Simulation summary

[DFT (r2SCAN)] LuZr4 [I4/m] (remark: doubtful): electron-phonon resistivity at 300 K = 77.0 micro-ohm cm
[DFT (r2SCAN)] BaMgZn2Al2 [P-3m1, trigonal]: electron-phonon resistivity at 300 K = 30.4 micro-ohm cm
[DFT (r2SCAN)] Ti2CuNi3Al2 [P-4m2]: electron-phonon resistivity at 300 K = 42.7 micro-ohm cm
[DFT (r2SCAN)] CuInSn [R-3m, rhombohedral]: electron-phonon resistivity at 300 K = 8.4 micro-ohm cm
[DFT-PBEsol] WTi [Fd-3m, cubic]: electron-phonon resistivity at 300 K = 19.9 micro-ohm cm
[DFT-PBEsol] Zr2NS [P63/mmc, hexagonal]: electron-phonon resistivity at 300 K = 20.0 micro-ohm cm
[DFT (r2SCAN)] Ti4IrAg [P4/mmm]: electron-phonon resistivity at 300 K = 26.6 micro-ohm cm
[DFT (r2SCAN)] Y3AsS2 [P-3m1, trigonal]: electron-phonon resistivity at 300 K = 26.3 micro-ohm cm
[DFT-PBEsol] W6MoSn [Pm-3, cubic], lattice fixed to that of Nb6MoSn: electron-phonon resistivity at 300 K = 48.8 micro-ohm cm
[DFT (r2SCAN)] Ba4Ag [Pm-3m, cubic] (remark: doubtful): electron-phonon resistivity at 300 K = 58.8 micro-ohm cm
[DFT (r2SCAN)] TiMoC [Pmn21, orthorhombic] (remark: doubtful): electron-phonon resistivity at 300 K = 48.5 micro-ohm cm
[DFT-PBEsol] EuGe2-type barium disilicide, +0.75% (0001) biaxial strain: electron-phonon resistivity at 300 K = 28.2 micro-ohm cm
[DFT-PBEsol] ZrAsP [P4/nmm, tetragonal]: electron-phonon resistivity at 300 K = 42.4 micro-ohm cm
[DFT-PBEsol] WRu [P-1, triclinic] (remark: doubtful: it relaxed to a cell whose proportions differ from the given one's by over 8%): electron-phonon resistivity at 300 K = 18.3 micro-ohm cm
[DFT-PBEsol] RuPt2Li [P4/mmm], on the lattice of RuPt2Au: electron-phonon resistivity at 300 K = 14.0 micro-ohm cm
[DFT-PBEsol] TaNbMoAl [P4mm, tetragonal]: electron-phonon resistivity at 300 K = 29.4 micro-ohm cm
[DFT-PBEsol] AlB2-type scandium diboride: electron-phonon resistivity at 300 K = 7.6 micro-ohm cm [experiment: resistivity 55 μΩ cm (293 K, approximate, read from a figure)]
[DFT-PBEsol] BaMg2AgGe [I4mm]: electron-phonon resistivity at 300 K = 19.9 micro-ohm cm
[DFT (r2SCAN)] NiCu [I41/amd, tetragonal]: electron-phonon resistivity at 300 K = 6.5 micro-ohm cm
[DFT (r2SCAN)] tricopper silicide (Cu3Si) [Pm-3m, cubic]: electron-phonon resistivity at 300 K = 5.1 micro-ohm cm [experiment: Cu3Si (phase not stated): resistivity 53 μΩ cm (film, 293 K)]
[DFT-PBEsol] LaCo2B2 [I4/mmm, tetragonal], -1% (001) biaxial strain: electron-phonon resistivity at 300 K = 19.5 micro-ohm cm [experiment: unstrained LaCo2B2 (I4/mmm): resistivity 70 μΩ cm (polycrystal, 300 K, DC four-probe)]
[DFT-PBEsol] HfTi2 [P6/mmm, hexagonal], lattice fixed to that of HfZr2: electron-phonon resistivity at 300 K = 93.3 micro-ohm cm
[DFT (r2SCAN)] HfMoTi2N4 [Pmm2, orthorhombic]: electron-phonon resistivity at 300 K = 54.6 micro-ohm cm
[DFT-PBEsol] WAl [Fd-3m, cubic]: electron-phonon resistivity at 300 K = 26.1 micro-ohm cm